Simulation summary

PBE+D3 run on Cs2CdSn3Se8 (P212121) finished: V/N = 33 A^3/atom [experimental value: volume = 33.44 Å³/atom (293 K, diffraction)]